Calculated properties

Sn4ZnCa (space group Immm) by PBEsol → formation enthalpy -0.24 eV per atom
TlKBr2 (space group R-3m) by r2SCAN → cell volume per atom 36.8 Å³ per atom
MgNi5Sn (space group P4/mmm) by PBEsol (remark: without LO-TO splitting) → top zone-centre optical mode 371 cm^-1
CClN (space group I4mm) by LDA → cell volume per atom 21.0 Å³ per atom [experimental value: CClN (Pmmn): volume = 21.63 Å³/atom (diffraction)]
Pb4MgSSe4 (space group I4/m), -1% biaxial strain in the (001) plane by HSE06 → orientationally averaged effective hole mass (harmonic average) 0.207 m0, strain energy 2.471 meV atom⁻¹, average in-plane stress (tensile positive) -1.457 GPa
Ti2Ir2Zn (space group P4/mbm) by LDA (remark: doubtful: it includes the strain energy of another functional's geometry) → formation enthalpy -0.59 eV per atom
C4H12Br4CuN2 (space group C2/c), at 3 GPa by HISS → maximum local spin moment 0.589 μB
Ni3SrO4 (space group Pm-3n) by rigid-ion Morse (force field) (remark: without LO-TO splitting) → top zone-centre optical mode 677 cm^-1
Nb2NiO6 (space group P42/mnm) by r2SCAN → maximum local spin moment 1.673 μB
AlCu3Mn2 (space group P4mm) by PET-OMat-S (machine-learned potential) → lowest zone-center optical phonon frequency (negative if imaginary) 111.9 cm^-1
Au5Cd4 (space group I4/mmm), on the lattice of Au5Ag4 by r2SCAN → mean density of states in a window of roughly ±0.2 eV centred on EF 0.274 states/eV per atom
Ti2RuCoSb2 (space group R3m) by LDA → mean density of states in a window of roughly ±0.2 eV centred on EF 0.946 states/eV per atom
Ga2Ir2ScSr (space group P-3m1) by HSEsol (remark: without LO-TO splitting) → top zone-centre optical mode 276 cm^-1
SnGe5 (space group P21/m), +1% biaxial strain in the (001) plane by HSE06 → mean density of states in a window of roughly ±0.4 eV centred on EF 0.028 states/eV per atom
ordered Hf0.5Zr0.5In3 (space group P4/mmm) by SOGGA → mean density of states in a window of roughly ±0.4 eV centred on EF 0.327 states/eV per atom
Ag2KAsO4 (space group I222) by rMS-RPBEl → formation enthalpy -0.88 eV per atom